According to r2SCAN+rVV10, TaNbCo6 (Fm-3m) (+3% biaxial strain in the (110) plane) has a volume of 12.1 Å³ per atom.
According to HSE06 hybrid DFT, SrGeSSe (P4/mmm) has a volume of 25.6 Å³ per atom.
According to LAK, cubic Cu3N has a volume of 14.4 Å³ per atom. Measurements on Cu3N (Pm-3m) find a volume of 13.87 Å³/atom (diffraction).
At the r2SCAN meta-GGA level, TaNbSi3C5 (P3m1) (under 1.5 GPa) shows a volume of 11.8 Å³ per atom.
At the HSE06 hybrid DFT level, La2ScGa2 (Immm) shows a volume of 27.3 Å³ per atom.
According to PET-OMat-S (machine-learned potential), Al6C3Te2S (C2) has a volume of 17.9 Å³ per atom.
According to GGA-PBEsol, InAlP2 (P3m1) (-1.5% uniaxial strain along [0001]) has a volume of 22.6 Å³ per atom.
At the r2SCAN+SOC level, WB2 (R-3m) shows a volume of 9.1 Å³ per atom. When WB2 (P6/mmm) is measured, the volume is 8.03 Å³/atom (diffraction).
At the r2SCAN+D3(BJ) level, InGaSe2Te (Cm) (-2.25% biaxial strain in the (001) plane) shows a volume of 27.0 Å³ per atom.
According to DFT-LDA, Cd2Fe3Si (R-3m) has a volume of 13.3 Å³ per atom.
According to rVV10, PoCl (C2/m) (+0.75% (001) biaxial strain) has a volume of 31.4 Å³ per atom.
According to SevenNet-0 (machine-learned potential), Rb2Ca2SbBi (P4mm) (-3% uniaxial deformation along [100]) has a volume of 43.0 Å³ per atom.